DFT results

- CaCrO3, (001) film, about 8 Å thick, with S for the outermost O: HSE06 ionisation energy 6.10 eV
- InAl₂BAs₄ (112̄0) [R3m], slab thickness = 3.9 Å: PBEsol conduction band minimum below the vacuum level 3.80 eV
- O3-CoO₂, two-dimensional structure, 1-layer: r2SCAN+D3(BJ) cleavage energy 0.34 J/m²
- Sr₂Au₂Sb (010) [Immm], slab thickness = 9.9 Å: r2SCAN+SOC (remark: doubtful) mean density of states in a window of roughly ±0.2 eV centred on E_F 0.394 states/eV per atom
- EuCrO₃ (001) [Pnma], slab thickness = 8.0 Å: r²SCAN (remark: not the ground state; doubtful: a label or description may not fit the structure that was computed) computed VBM–CBM gap 0.00 eV
- Ti3SiO8 [Pm], neutral Ti vacancy (site 1 of 3), 24-atom cell, from the pure elements: optB86b-vdW (remark: doubtful: it includes the strain energy of another functional's geometry) formation enthalpy 14.50 eV
- MnCu3Al4 [P4/mmm], (110) surface, 4.1 Å film: HISS magnetization M 0.54 μB per atom
- Y4SnC2Bi [P-6m2]: r²SCAN mean density of states in a window of roughly ±0.2 eV centred on E_F 0.332 states/eV per atom
- Mg₂In₂La₂PtLi [P1]: MACE-MPA-0 (machine-learned potential) (remark: doubtful: the cell and its end members may not have kept one structure) mixing enthalpy with respect to Amm2 Mg₄La₂PtLi and Amm2 In₄La₂PtLi -49.13 meV atom⁻¹
- monoclinic wolframite ScNbO₄, Nb-site Re, 25% Re doping: HISS computed occupied-unoccupied gap 2.629 eV, net spin magnetic moment per cell 2 μB, largest local spin magnetic moment μ_spin 1.088 μB
- SrCa₂Ga (110) [P4/mmm], slab thickness = 5.3 Å: r²SCAN average distance from each atom to its closest neighbor 3.319 angstrom, geometric slab thickness excluding atomic radii 3.094 angstrom, min. internuclear distance 3.061 angstrom
- Nb2W2CN3 [P3m1], Ti substituting for Nb (site 1 of 4), 25% Ti: HSE06 mean density of states in a window of roughly ±0.4 eV centred on E_F 0.154 states/eV per atom
- AgAl [Fmm2], Ag-site Cu (site 2 of 4), 1 in every 12 substituted: HSE06 energy of substitution -0.12 eV
- Ti₄AlSnC₂ [P6̄m2]: r²SCAN mean density of states in a window of roughly ±0.2 eV centred on E_F 0.337 states/eV per atom
- Al₂S₂Se [C2/m], two-dimensional structure, 1-layer: HISS computed VBM–CBM gap 3.77 eV
- GeBi₄Te₇ [P3̄m1]: r2SCAN+rVV10 length of lattice vector a 4.357 angstrom, c-axis lattice parameter 24.44 angstrom; vs measured: a = 4.353, c = 23.939 Å (300 K, powder XRD)
- D019 Fe₃Sn, Fe-site In, 1 in every 18 substituted: PBEsol+DMFT largest screened d-shell local moment in the paramagnetic phase 2.089 μB, instantaneous d-shell moment (maximum over sites) 2.475 μB
- Ag₂SiS₃ (100) [Cmc2₁], slab thickness = 17.1 Å: HSE06 ionisation energy 6.33 eV
- RhAgTe₄ (100) [P2/m], slab thickness = 20.5 Å: HSE06 (remark: doubtful: it includes the strain energy of another functional's geometry) surface energy per unit area 0.27 J/m²
- Ag₄Sn (110) [I4/m], slab thickness = 9.2 Å: MS-PBEl mean density of states in a window of roughly ±0.2 eV centred on E_F 0.292 states/eV per atom
- HfRh₃B [Pm3̄m], Hf-site Zr, 1 in every 7 substituted: r2SCAN-L (remark: doubtful: it includes the strain energy of another functional's geometry) energy of substitution 0.14 eV
- Sc₃Rh₂PdGa₃ [P31m]: MS2 mean density of states in a window of roughly ±0.4 eV centred on E_F 0.666 states/eV per atom
- La₂Ir₄AlSn₃ [P4̄m2], Al-site Cd, 1 in every 4 substituted: r²SCAN energy of substitution 1.17 eV
- MgHg₂Se₃ (100) [Imm2], slab thickness = 10.8 Å: BEEF-vdW (remark: doubtful: it includes the strain energy of another functional's geometry) surface energy per unit area 0.29 J/m²
- Pd₄Cu₃As [I4/mmm], As-site Ga, 1 in every 4 substituted: PBEsol mean density of states in a window of roughly ±0.4 eV centred on E_F 0.386 states/eV per atom
- Hf₂ZrIrN [Cmcm], Ir-site Pb, 1 in every 6 substituted: OFR2 mean density of states in a window of roughly ±0.4 eV centred on E_F 0.552 states/eV per atom
- Ga₆Te₄SeS [Cm]: rev-vdW-DF2 directionally averaged hole effective mass (harmonic mean) 0.465 m_e
- ordered Hf₀.₄Zr₀.₄Ti₀.₂N [I4mm], neutral Hf monovacancy (site 1 of 2), 50-atom supercell, elemental reference states: PBEsol formation enthalpy 2.42 eV
- Cd3Zn2S5 [C2], (100) surface, 8.9 Å film: r2SCAN+D4 ionisation energy 6.24 eV
- NiCd₃ (111) [Pm3̄m], slab thickness = 9.5 Å: PBEsol work function 4.40 eV
- CsAuSe₂S (001) [C2/c], slab thickness = 3.5 Å: LDA ionisation energy 4.93 eV
- ordered Hf₀.₅Ti₀.₅W₇ [Cmmm], neutral W monovacancy (site 2 of 6), 32-atom supercell, elemental reference states: PBEsol formation enthalpy 4.30 eV